Simulation summary

triclinic C$_{14}$H$_{14}$N$_4$O$_4$ (P-1, no. 2)
functional: r2SCAN+D3(BJ)
remark: doubtful: two programs disagree under rVV10
unit-cell parameter b: 8.616 Å
shortest O–neighbor distance in the first coordination shell: 1.037 Å

C40H60N2O6 (P-1)
functional: rVV10
unit-cell parameter b: 10.66 Å
c-axis length: 16.45 Å
D$_{calc}$: 1.292 g/cc
mean distance to the closest neighbouring atom: 1.129 Å
shortest N–neighbor distance in the first coordination shell: 1.368 Å
longest N–neighbour distance in the first coordination sphere: 1.476 Å
expt.: a = 5.097, b = 10.746, c = 16.604 Å (single crystal, 120 K, single-crystal X-ray diffraction, on the paper's own axes)

orthorhombic C$_6$H$_9$FO$_4$ (P2$_1$2$_1$2$_1$, no. 19), at p = 2 GPa
functional: r2SCAN+D3(BJ)
unit-cell parameter b: 7.925 Å
c-axis length: 11.06 Å
D$_{calc}$: 1.754 g/cc
mean distance to the closest neighbouring atom: 1.126 Å
shortest H–neighbor distance in the first coordination shell: 0.982 Å
longest H–neighbour distance in the first coordination sphere: 1.093 Å
expt.: C6H9FO4 (P212121): a = 7.357, b = 8.286, c = 11.789 Å (150 K, diffraction, on the paper's own axes)

ε-bismuth sesquioxide (Pccn, no. 56), +2% axial strain in the [100] direction
functional: r2SCAN meta-GGA
unit-cell parameter b: 12.66 Å
c-axis length: 5.587 Å
D$_{calc}$: 8.436 g/cc
mean distance to the closest neighbouring atom: 2.118 Å
shortest Bi–neighbor distance in the first coordination shell: 2.100 Å
longest Bi–neighbour distance in the first coordination sphere: 2.553 Å
expt.: Bi2O3 (Pccn): a = 4.955, b = 12.73, c = 5.585 Å (293 K, diffraction, on the paper's own axes); unstrained Bi2O3 (bismite, P21/c): density = 9200 kg/m³ (298 K)

triclinic C$_{10}$H$_{12}$As$_2$ (P-1, no. 2)
functional: r2SCAN+D3(BJ)
remark: doubtful: two programs disagree under rVV10
unit-cell parameter b: 7.483 Å

monoclinic La$_4$RuAg$_2$ (C2/m, no. 12), at p = 6 GPa
functional: r2SCAN meta-GGA
unit-cell parameter b: 4.823 Å
c-axis length: 6.681 Å
D$_{calc}$: 8.465 g/cc
mean distance to the closest neighbouring atom: 2.844 Å
average Ru-site bond length (8 nearest neighbors): 2.901 Å

C18H10Cl2 (P-1)
functional: r2SCAN+D3(BJ)
unit-cell parameter b: 8.542 Å
c-axis length: 19.44 Å
D$_{calc}$: 1.602 g/cc
mean distance to the closest neighbouring atom: 1.209 Å
shortest H–neighbor distance in the first coordination shell: 1.080 Å
longest H–neighbour distance in the first coordination sphere: 1.084 Å
expt.: a = 3.861, b = 8.664, c = 19.686 Å (single crystal, 293 K, single-crystal X-ray diffraction, on the paper's own axes)

triclinic PdO$_2$F$_5$ (P1, no. 1), at p = 1.5 GPa
functional: r2SCAN+D3(BJ)
remark: doubtful: two programs disagree under rev-vdW-DF2
unit-cell parameter b: 4.686 Å
shortest O–neighbor distance in the first coordination shell: 1.164 Å
longest O–neighbour distance in the first coordination sphere: 1.164 Å